Calculated properties

β-BiI by DFT (LDA) => V/N 38.0 Å^3/atom; vs observed: volume = 39.78 Å³/atom (diffraction)